With hybrid DFT (HSE06), we obtain for CaY2CF4 (space group R-3m) a theoretical smallest direct gap of 2.46 eV and a ρ of 4.45 g cm⁻³.

Calculations on LiTlZn₂S₄ (space group I4̄) with hybrid DFT (HSE06) yield a theoretical smallest direct gap of 2.19 eV.

With r2SCAN+rVV10, we obtain for laurionite-type Ba(OH)I a theoretical smallest direct gap of 4.71 eV.

Calculations on CdSnF4 (space group C2/c) with hybrid DFT (HSE06) yield a theoretical smallest direct gap of 3.39 eV.

Calculations on α-In(IO₃)₃ with HSE06+D3 yield a theoretical smallest direct gap of 5.08 eV, a ρ of 5.23 g cm⁻³ and a formation energy with respect to competing phases of 12 meV per atom.

With hybrid DFT (HSE06), we obtain for RbNbB₂O₆ (space group Cm) a theoretical smallest direct gap of 5.94 eV.

Calculations on Rb₂O (space group P3̄m1) with HSE06+D3 yield a theoretical smallest direct gap of 2.71 eV, a ρ of 3.96 g cm⁻³ and a formation energy with respect to competing phases of 66 meV per atom. In experiments on Rb2O (fluorite, Fm-3m), the density is 4.05 g/cm³ (X-ray).

With hybrid DFT (HSE06), we obtain for LiZnPS4 (space group I-4) a theoretical smallest direct gap of 4.26 eV.

With DFT (r2SCAN), we obtain for Na₂SbF₅ (space group P1) a theoretical smallest direct gap of 5.27 eV.

With hybrid DFT (HSE06), we obtain for cubic pyrochlore Cd₂Nb₂O₇ a theoretical smallest direct gap of 4.01 eV.

With hybrid DFT (HSE06), we obtain for Be₂SiS₄ (space group I4̄) a theoretical smallest direct gap of 3.54 eV.

Calculations on HfNAt (space group Pmmn) with hybrid DFT (HSE06) yield a theoretical smallest direct gap of 1.95 eV.

With hybrid DFT (HSE06), we obtain for monoclinic ScOF (space group P2₁/c) a theoretical smallest direct gap of 6.53 eV.

With DFT (r2SCAN), we obtain for SrAlH₄Cl (space group P3m1) a theoretical smallest direct gap of 5.09 eV.

With HSE06+D3, we obtain for ordered ZnPSe₀.₅S₂.₅ (space group P2₁/m) a theoretical smallest direct gap of 3.24 eV and a ρ of 3.68 g cm⁻³.

With hybrid DFT (HSE06), we obtain for Na₃TlI₄ (space group Cmcm) a theoretical smallest direct gap of 2.79 eV.

Calculations on LiCe₃N₃Te₂ (space group R3m) with hybrid DFT (HSE06) yield a theoretical smallest direct gap of 1.01 eV.

With DFT (r2SCAN), we obtain for ordered Na₀.₅Li₀.₅ScO₂ (space group R3̄m) a theoretical smallest direct gap of 5.21 eV.

With DFT (r2SCAN), we obtain for LuCu2ScO4 (space group P-3m1) a theoretical smallest direct gap of 2.72 eV.

Calculations on BiCd₂GaO₆ (space group R3) with hybrid DFT (HSE06) yield a theoretical smallest direct gap of 1.93 eV.

With hybrid DFT (HSE06), we obtain for ZnAl₂O(BO₃)₂ (space group R32) a theoretical smallest direct gap of 6.01 eV.

Calculations on LiMgAs (space group F-43m) with hybrid DFT (HSE06) yield a theoretical smallest direct gap of 2.55 eV.

With hybrid DFT (HSE06), we obtain for PbCuI₃ (space group R3m) a theoretical smallest direct gap of 2.10 eV.

Calculations on RbTaWO₆ (space group Imma) with hybrid DFT (HSE06) yield a theoretical smallest direct gap of 4.36 eV. In experiments on RbTaWO6 (Fd-3m), the band gap is 3.8 eV (powder).

Calculations on Y₂Te₂S (space group Immm) with hybrid DFT (HSE06) yield a theoretical smallest direct gap of 0.99 eV.

Calculations on Zn₂SiO₄-II with hybrid DFT (HSE06) yield a theoretical smallest direct gap of 4.81 eV. Measurements on Zn2SiO4 (willemite, R-3) find a band gap of 5.4 eV.

With r2SCAN+rVV10, we obtain for Sc₅Sn₄O₈F₇ (space group C2/m) a theoretical smallest direct gap of 2.54 eV.

With DFT (r2SCAN), we obtain for Li₃GdSb₂ (space group P3̄m1) a theoretical smallest direct gap of 0.54 eV.

Calculations on Cu₂WTe₄ (space group I4̄2m) with hybrid DFT (HSE06) yield a theoretical smallest direct gap of 1.29 eV.

With hybrid DFT (HSE06), we obtain for orthorhombic InS (space group Pnnm) a theoretical smallest direct gap of 2.42 eV. In the lab, InS (Pnnm) shows a smallest direct gap of 2.58 eV (orthorhombic, single crystal, 10 K, optical absorption).

With hybrid DFT (HSE06), we obtain for K2Zn3S4 (space group P-4m2) a theoretical smallest direct gap of 2.89 eV. Measurements on K2Zn3S4 (P2/c) find a band gap of 3.7 eV (powder, diffuse reflectance).

With hybrid DFT (HSE06), we obtain for Li₃O(OH) (space group Ima2) a theoretical smallest direct gap of 5.60 eV.